Computed values

Q: What does r2SCAN+rVV10 give for L12 Zr₃Al?
A: The formation energy is -0.31 eV per atom.

Q: What does BEEF-vdW give for cubic Laves phase ZrCr₂?
A: The formation energy is -0.02 eV per atom.

Task: estimate the rev-vdW-DF2 result for antifluorite Rb2O (Fm-3m).
Answer: formation energy -1.07 eV per atom
As measured, Rb2O (Fm-3m) has a formation enthalpy of -330 kJ/mol (antifluorite, 298 K).

Q: What does DFT-r2SCAN give for CaCl2-type CaBr₂ (Pnnm)?
A: The formation energy is -2.31 eV per atom.
In experiments on it, the formation enthalpy is -2.359 eV/atom.

Task: estimate the PBE+D3 result for BaZnOS (Cmcm).
Answer: formation energy -1.88 eV per atom

Task: estimate the optB86b-vdW result for CuSO₄ (Pnma).
Answer: formation energy -1.12 eV per atom
In the lab, CuSO4 (Pnma) shows a formation enthalpy of -184.36 kcal/mol (chalcocyanite).

Q: What does LAK give for KAg₂SbS₃ (P-1)?
A: The formation energy is -0.61 eV per atom.

Q: What does LAK give for samarium chromium oxide (SmCrO₃) (Pnma)?
A: The formation energy is -3.20 eV per atom.

Task: estimate the B3LYP result for Bi2Fe4O9 (Pbam).
Answer: formation energy -1.62 eV per atom

Task: estimate the DFT-PBE result for alamosite (PbSiO₃).
Answer: formation energy -2.15 eV per atom
As measured, it has a formation enthalpy of -273.83 kcal/mol (alamosite).

Q: What does SCAN give for antifluorite Be₂B?
A: The formation energy is 0.04 eV per atom.
Measurements on Be2B (Fm-3m) find a formation enthalpy of -16.7 kcal/mol, or -0.241 eV/atom (298 K).

Q: What does PBE+U give for ilmenite NiTiO3 (R-3)?
A: The formation energy is -2.52 eV per atom.
When NiTiO3 (R-3) is measured, the formation enthalpy is -1202 kJ/mol (298 K, Kubaschewski's thermochemical tables).

Task: estimate the vdW-DF3-opt2 result for cristobalite-like BPO₄.
Answer: formation energy -2.41 eV per atom

Task: estimate the DFT-PBE result for L12 ThRh₃.
Answer: formation energy -0.70 eV per atom
In experiments on it, the formation enthalpy is -241 kJ/mol, or -0.625 eV/atom (high-temperature direct synthesis calorimetry).

Q: What does revTPSS give for ScNi₂ intermetallic (Fd-3m)?
A: The formation energy is -0.50 eV per atom.
When it is measured, the formation enthalpy is -129 kJ/mol (powder, direct synthesis calorimetry).

Q: What does DFT-PBEsol give for Rb2In2(Te4O10)(TeO3)2 (P-1)?
A: The formation energy is -1.33 eV per atom.

Task: estimate the DFT-PBE result for BaCu₂GeS₄ (P3₁21).
Answer: formation energy -0.83 eV per atom

Q: What does BLYP give for silver molybdenum oxide (Ag₆Mo₁₀O₃₃) (P-1) (remark: it relaxed far from the starting structure)?
A: The formation energy is -1.75 eV per atom.

Task: estimate the optB88-vdW result for C15 GdFe2 (Fd-3m).
Answer: formation energy -0.10 eV per atom
Measurements on it find a formation enthalpy of -35 kJ/mol (at 298 K, by solution calorimetry).

Q: What does LAK give for NaCl-type LiBr?
A: The formation energy is -1.72 eV per atom.
In experiments on LiBr (Fm-3m), the formation enthalpy is -83.9 kcal/mol (NaCl type, 298 K).

Task: estimate the DFT (LDA) result for AgAlTe2 (I-42d).
Answer: formation energy -0.29 eV per atom

Q: What does LAK give for dysprosium vanadium oxide (DyVO₄) (I4₁/amd)?
A: The formation energy is -3.33 eV per atom.

Task: estimate the revPBE result for C15 TaCo₂.
Answer: formation energy -0.20 eV per atom

Q: What does BEEF-vdW give for BaV2O5(SeO3) (Pnma)?
A: The formation energy is -2.17 eV per atom.

Q: What does DFT-PBEsol give for cobalt boride (CoB) (Pnma)?
A: The formation energy is -0.48 eV per atom.

Task: estimate the PBE+U result for lithium magnesium vanadium oxide (LiMgVO₄) (Cmcm).
Answer: formation energy -2.65 eV per atom

Q: What does optB86b-vdW give for α-Ag₃VO₄?
A: The formation energy is -1.20 eV per atom.

Task: estimate the vdW-DF3-opt2 result for tetragonal CsPb₂Br₅.
Answer: formation energy -1.20 eV per atom

Q: What does DFT-r2SCAN give for barium tin sulfide (BaSnS₂) (P2₁/c)?
A: The formation energy is -1.51 eV per atom.

Task: estimate the HSE06, corrected for spin-orbit coupling result for CdI2-type SnSe₂.
Answer: formation energy -0.39 eV per atom
As measured, it has a formation enthalpy of -120 kJ/mol (298 K, thermochemical tables).

Q: What does DFT (LDA) give for Li2MoO3(TeO3) (P21/c)?
A: The formation energy is -2.08 eV per atom.

Task: estimate the DFT-HSE06 result for inverse spinel CuFe₂O₄ (Imma).
Answer: formation energy -1.45 eV per atom
In experiments on CuFe2O4 (phase not stated), the formation enthalpy is -966.5 kJ/mol (298 K).